DFT results

r2SCAN+D3 run on triclinic B4K2O7 in No. 2 finished: heat of formation = -2.59 eV/atom [measured: B4K2O7 (phase not stated): formation enthalpy = -3326.3 kJ/mol (298 K)]
r2SCAN+rVV10 with independent particles and HSE06's gap, where absorption reaches 1 per μm run on Tl2S in R3, on the r2SCAN+rVV10 structure (remark: by direct transitions alone, 0.20 eV above the indirect gap) finished: calculated optical band gap = 1.55 eV [measured: band gap = 1.12 eV (anti-CdI2-type superstructure, optical absorption)]
BLYP run on AlCCr2 MAX phase finished: bulk modulus = 154 GPa [measured: bulk modulus = 166 GPa (anvil cell compression)]
HSE06+D3 run on rhombohedral Br3Cr (remark: D3 may have made this false) finished: magnetic moment = 0.75 μB per atom [measured: saturation moment per atom = 0.75 μB (extrapolated to 0 K)]
revTPSS run on C16 NiZr2 in No. 140 finished: magnetic moment = 0.00 μB per atom
vdW-DF3-opt2 run on orthorhombic InKO6Te2 in No. 62 finished: average volume per atom = 15.8 Å³ per atom [measured: volume = 16.01 Å³/atom (298 K, diffraction)]
r2SCAN+D4 run on zinc-blende BeS in F-43m finished: average volume per atom = 14.3 Å³ per atom
DFT-LDA run on green phase BaCuO5Yb2 finished: magnetic moment = 0.13 μB per atom